Simulation summary

[PBE0@PBE] Al4Se3S (Cm, No. 8), neutral antisite Al on the S sublattice, 32 atoms per supercell: calculated energy separation between the highest filled and lowest empty states = 1.109 eV, total magnetic moment per cell = 1 μB, maximum atom-resolved spin moment = 0.075 μB
[r²SCAN] SrPd2As2(1 0 0) surface (I4/mmm, No. 139), d_slab = 6.5 Å (remark: doubtful): DOS within ~0.2 eV of E_F = 0.436 states/eV per atom
[PBEsol] ScAlN2(1 1 0) surface (P4/mmm, No. 123), d_slab = 8.7 Å (remark: doubtful: it includes the strain energy of another functional's geometry): γ_surf = 1.17 J/m^2
[PBE] germanium(IV) oxide(1 1 0) surface (C2221, No. 20), d_slab = 4.4 Å (remark: doubtful: it includes the strain energy of another functional's geometry): γ_surf = 0.35 J/m^2
[HSEsol] stishovite (SiO2) (P42/mnm): calculated max. energy gap near E_F = 7.081 eV, calculated energy separation between the highest filled and lowest empty states = 7.081 eV; vs experiment: optical gap = 8.75 eV (single crystal, 290 K, optical absorption threshold)
[HSE06] PbCdI4 (P2/m), sheet, 1 layer: E_vac − E_CBM = 3.50 eV
[PBE] strontium zirconium trioxide (Pnma, No. 62), Na substituting for Sr, 12.5% Na substitution: lattice constant a = 5.877 Å, unit-cell parameter b = 8.264 Å, c-axis length = 5.825 Å, mean dopant–neighbour distance over the 8 closest atoms = 2.836 Å, atomic volume change ΔΩ/Ω_0 = -0.155 %
[PBE] gallium mononitride(10-10) surface, d_slab = 8.4 Å: ionization potential = 5.65 eV; vs experiment: GaN (P63mc): ionisation energy = 7.5 eV (p-type; sum of electron affinity and band gap)
[MACE-MPA-0 (machine-learned potential)] Ni3Sn4 (C2/m, No. 12): average volume per atom = 18.3 Å³ per atom; vs experiment: volume = 17.86 Å³/atom (diffraction)
[LDA] molybdite (molybdic anhydride), two-dimensional crystal, layer count 1: ionization potential = 8.56 eV; vs experiment: MoO3 (Pnma): ionisation energy = 9.5 eV
[r²SCAN+D3(BJ)] In6Ga6TeS2Se9 (P31m) (remark: doubtful: it includes the strain energy of another functional's geometry): formation energy referenced to the P3m1 phases of In2Ga2SSe3 and In2Ga2TeSe3 = -5.316 meV/atom
[PBE] D024 TiPd3 (P63/mmc, No. 194): lattice constant a = 5.550 Å, c-axis length = 9.055 Å, ρ = 10.09 g cm⁻³, avg. NN distance r_NN = 2.773 Å, shortest nearest-neighbor distance = 2.772 Å; vs experiment: a = 5.49 Å (hP16)